Computed values

When trigonal Ga2As2Te5 (space group No. 164) is calculated with rev-vdW-DF2, the magnetization M is 0.00 μB per atom.
When hexagonal CaB2 (space group No. 191) is calculated with r2SCAN meta-GGA, the magnetization M is 0.00 μB per atom.
We ran r²SCAN+rVV10 on the rhombohedral ZnAlSbTe (11-20) surface (space group No. 160) and found that its ionization potential is 5.18 eV.
When face-centered cubic Th is calculated with r2SCAN meta-GGA (remark: metallic, and in good metals electrons carry most of the heat), the κe (Wiedemann–Franz, 300 K) is 58.00 W m⁻¹ K⁻¹, the Debye-averaged speed of sound is 2.01 km s⁻¹, the max. P-wave velocity VP over all directions is 3.36 km s⁻¹, the slowest speed of sound in any crystal direction is 1.41 km s⁻¹, the acoustic impedance Z (polycrystal) is 36.5 MRayl and the minimum lattice thermal conductivity at room temperature (Cahill model) is 0.36 W m⁻¹ K⁻¹.
When BiO2 (C2/c) is measured, the volume is 13.98 Å³/atom (diffraction). When monoclinic BiO2 (space group No. 15) (treated as non-magnetic) is calculated with r2SCAN meta-GGA, the average volume per atom is 14.3 Å^3/atom.
When the rhombohedral Rb4HgP2 (0001) surface (space group No. 166) is calculated with r2SCAN meta-GGA, the surface energy γ is 0.17 J/m2.
We ran r2SCAN meta-GGA on the orthorhombic CrNi2B4 (001) surface (space group No. 71) (remark: on (001), S next to Ni, H to B) and found that its r²SCAN co-adsorption energy of adjacent H2S fragments is -0.91 eV.
When tetragonal Nb3Ge2 (space group No. 127) is calculated with r²SCAN, for its lowest face, the surface energy γ is 1.73 J/m2 and the workfunction ϕ is 4.20 eV.
When a Se-for-C substitution in beta-SiC is calculated with the study of a defect in HSE06 (with r²SCAN's lattice and size correction), the donor level below the CBM (HSE06) is 0.03 eV and the HSE06 energy separation between the deepest defect level and the nearest band edge is 0.32 eV.
When monoclinic BiIn7Ga24O48 (space group No. 8) is calculated with B3LYP, the magnetization M is 0.00 μB per atom.
We ran r2SCAN meta-GGA on orthorhombic MgSn2O3 (space group No. 62) and found that its calculated electronic band gap is 1.28 eV.
When tetragonal Ti2CuSb3 (space group No. 115) is calculated with r2SCAN meta-GGA, the heat of formation is -0.33 eV per atom.
When a P-for-S substitution in monoclinic Ag2ZnIn2S5 (space group No. 8) is calculated with the study of a defect (r²SCAN, along one configuration coordinate), the defect luminescence FWHM at room temperature is 0.23 eV and the total Huang-Rhys (HR) factor of the defect centre is 8.0.
We ran r2SCAN meta-GGA on tetragonal Pt8Al (space group No. 139) and found that its shear modulus of elasticity is 76 GPa and its modulus of elasticity is 209 GPa.
We ran r²SCAN+rVV10 on Cs6OCl4 (space group R-3c) and found that its shear modulus of elasticity is 9 GPa and its modulus of elasticity is 22 GPa.
We ran r²SCAN+D4 on rhombohedral Zr2PTe2 (space group No. 166) and found that its magnetization M is 0.00 μB per atom.
We ran r²SCAN+rVV10 on the (10-1) surface of MnAlCl6 (space group C2) and found that its surface energy γ is 0.23 J/m2.
We ran r2SCAN meta-GGA on monoclinic Li3SrP2 (space group No. 12) and found that its magnetization M is 0.00 μB per atom.
We ran r²SCAN+rVV10 on the rhombohedral AgSnTe2 (11-26) surface (space group No. 166) and found that its WF is 4.79 eV.
When the (310) surface of MgTa2O6 (space group Pbcn) is calculated with r2SCAN meta-GGA, the surface energy γ is 1.32 J/m2.
We ran HSE06+D3 on Bi2AlS4Cl (space group P21/m) and found that its calculated electronic band gap is 2.17 eV.
We ran the study of adsorption in HSE06 (starting from r²SCAN+rVV10's structures) on the tetragonal Cu2MgSnTe4 (001) surface (space group No. 121) and found that its energy of adsorption of CO from the Heyd–Scuseria–Ernzerhof (HSE06) functional is -0.38 eV.
We ran HSEsol on triclinic Ag11CuAl12Se12S12 (space group No. 1) and found that its calculated electronic band gap is 2.58 eV.
We ran r2SCAN meta-GGA on cubic TiGe (space group No. 198) and found that its average volume per atom is 16.3 Å^3/atom.